Computed values

MgCu2SnS4 in P-42m by PET-OMat-S (machine-learned potential) -> average volume per atom 21.0 Å³ per atom
ScAgTe2 in P-4m2 by BEEF-vdW (remark: doubtful: it relaxed to a cell whose proportions differ from the given one's by over 8%) -> average volume per atom 35.2 Å³ per atom
Ge3S2Se2Te2 in P3m1 by vdW-DF3-opt1 -> average volume per atom 22.7 Å³ per atom
MgTaRu2 in Fm-3m, #225 by DFT-PBEsol -> average volume per atom 14.8 Å³ per atom
TiFeCoGa in F-43m, #216 by DFT-HSE06 -> average volume per atom 11.9 Å³ per atom
Ba2PdCuP2 in Amm2, #38 by DFT-r2SCAN -> average volume per atom 23.9 Å³ per atom
YAuOSe in P4/nmm by MS-PBEl -> average volume per atom 18.3 Å³ per atom
B19 TiPd in Pmma, #51, -1.2% biaxial strain in the (100) plane by DFT (LDA) -> average volume per atom 14.5 Å³ per atom [lab value: unstrained TiPd (Pm-3m): volume 16.08 Å³/atom (diffraction)]